DFT results

At the PET-MAD-S 1.6 (machine-learned potential) level, Al3B4N7 (R3m, no. 160) (-1% strain applied along the [11-20] axis) shows a volume per atom of 7.8 A^3/atom.
According to TM, cubic BaFeO3 (Pm-3m) (+2.4% uniaxial strain along [001]) has a volume per atom of 12.2 A^3/atom. When unstrained BaFeO3 (R3m) is measured, the volume is 13.08 Å³/atom (293 K, diffraction).
According to PBEsol+D3(BJ), Ba4As2S (Fd-3m, no. 227) has a volume per atom of 40.9 A^3/atom.
At the r2SCAN level, In2Cd2AuRu (P4/mmm, no. 123) shows a volume per atom of 22.3 A^3/atom.
According to SevenNet-0 (machine-learned potential), CuSrF4 (I4/mcm, no. 140) has a volume per atom of 14.7 A^3/atom. When CuSrF4 (I4/mcm) is measured, the volume is 14.16 Å³/atom (diffraction).
According to r2SCAN+rVV10, body-centered cubic molybdenum has a volume per atom of 15.6 A^3/atom. Experiment gives it a volume of 15.59 Å³/atom (diffraction).
At the r2SCAN+rVV10 level, IrRuHf2 (Fm-3m, no. 225) shows a volume per atom of 16.9 A^3/atom.
According to r2SCAN, VNb2N3 (R32, no. 155) (+0.8% strain applied along the [1-100] axis) has a volume per atom of 10.2 A^3/atom.
At the PET-OMat-S (machine-learned potential) level, Pd2B (Pnnm, no. 58) shows a volume per atom of 12.9 A^3/atom. When it is measured, the volume is 12.47 Å³/atom (diffraction).
At the PBEsol level, antiperovskite SnCa3O (-1.5% strain applied along the [111] axis) shows a volume per atom of 21.5 A^3/atom. Measurements on unstrained SnCa3O (Pm-3m) find a volume of 22.59 Å³/atom (diffraction).
At the PET-OMat-S+D3(BJ) (machine-learned potential) level, ordered ZrNBr0.25Cl0.25I0.5 (Ama2, no. 40) shows a volume per atom of 22.5 A^3/atom.
At the HSE06 level, antifluorite rubidium(I) oxide (pressure: 2 GPa) shows a volume per atom of 24.3 A^3/atom. When Rb2O (Fm-3m) at ambient pressure is measured, the volume is 25.52 Å³/atom (diffraction).
At the r2SCAN level, Pt7Mn3 (C2/m, no. 12) (alternating spin-up and spin-down (010) planes) shows a volume per atom of 15.0 A^3/atom.
According to PBEsol, Ba2In2O5 (barium indium oxide) (P21/c, no. 14) has a volume per atom of 22.6 A^3/atom. Experimentally, Ba2In2O5 (Ima2) has a volume of 16.97 Å³/atom (diffraction).
According to r2SCAN+D3(BJ), CClN (I4mm) (at 2 GPa) has a volume per atom of 19.2 A^3/atom. Experimentally, CClN (Pmmn) at ambient pressure has a volume of 21.63 Å³/atom (diffraction).
At the r2SCAN level, ordered Hf0.25Zr0.5Ti0.25N (Fmmm, no. 69) shows a volume per atom of 11.4 A^3/atom.
At the HSE06 level, CaS2 (calcium disulphide) (C2/c, no. 15) shows a volume per atom of 22.4 A^3/atom.
At the r2SCAN level, Sn4InNi2Au (P-3m1, no. 164) (biaxially strained by -0.5% in the (11-20) plane) shows a volume per atom of 20.6 A^3/atom.
At the PET-OMat-S (machine-learned potential) level, Ni3Pt2B2 (C2/m, no. 12) shows a volume per atom of 10.7 A^3/atom.
At the PBEsol level, ordered CrTa0.5Nb0.5C2 (Imma, no. 74) (Imma configuration, 46% heteroatomic pairs) shows a volume per atom of 9.7 A^3/atom.
At the BEEF-vdW level, MnLaSiN (P4/nmm, no. 129) shows a volume per atom of 15.8 A^3/atom.
At the LDA level, SiSn (Cm) shows a volume per atom of 28.0 A^3/atom.
At the PBEsol level, ordered KLi2Sb0.5As0.5 (Pmm2, no. 25) shows a volume per atom of 25.0 A^3/atom.
According to HISS, Cu3Au4Fe (Pmmm, no. 47) (remark: doubtful: it relaxed to a cell whose proportions differ from the given one's by over 8%) has a volume per atom of 15.1 A^3/atom.